First-principles data

## MgLa2CoCd (space group P4/mmm)
mBEEF results
average DOS within approximately ±0.4 eV of the Fermi level: 0.813 states/eV per atom

## Ni4Si (space group Cmmm)
r2SCAN results
remark: doubtful: two programs disagree under PBEsol
imaginary part of the refractive index at 589 nm: 3.395

## Co3Ni3Pt2 (space group Pmmn), 2/2 superlattice
HSE06 results
total magnetic moment per atom: 1.2 Bohr magnetons per atom

## LaGaSe2 (space group Pmn2_1)
HSE06 results
calculated energy gap: 2.2 eV

## CsAgCdSe2 (space group I-4m2)
HSE06 results
electron band mass: 0.20 m₀

## CaNiPdGeSi (space group P4/nmm), 1/1 superlattice
PBEsol results
average DOS within approximately ±0.4 eV of the Fermi level: 0.511 states/eV per atom
G_Hill: 44.83 GPa
Hill-averaged Young's modulus: 118.9 GPa
elastic tensor component C11: 170.9 GPa
elastic tensor component C12: 56.11 GPa
elastic tensor component C13: 103.5 GPa

## TiNbCoNiCu2 (space group P-3m1), 2/2 superlattice
MACE-MPA-0 (machine-learned potential) results
ΔH_f: -0.1 eV/atom

## Cu3Au-type CrPt3
LDA results
atomic volume: 14 Å3/atom
measured: volume 14.52 Å³/atom (diffraction)

## half-Heusler YbPtSb
HISS results
calculated energy gap: 0.0 eV

## HfFeZn2Ag2 (space group Imm2), 1/1 superlattice
AM05 results
remark: doubtful: it includes the strain energy of another functional's geometry
ΔH_f: 0.1 eV/atom

## WNbSe2S2 (space group P-6m2), 2 + 2 superlattice
PBEsol results
calculated energy gap: 0.0 eV

## wurtzite-derived Mg2PN3
PBEsol results
electron band mass: 0.39 m₀

## GeSeS (space group Pmmn), 4/4 superlattice
r2SCAN results
median of the energy distribution of optical transitions: 5.609 eV

## MnFe2 (space group Fmmm)
PET-OMat-S (machine-learned potential) results
atomic volume: 11 Å3/atom

## Ag2Sb2TeSe (space group P2_1/c), 2/2 superlattice
r2SCAN results
ΔH_f: -0.1 eV/atom

## RbHTe (space group P2_1/m)
r2SCANh results
calculated energy gap: 3.5 eV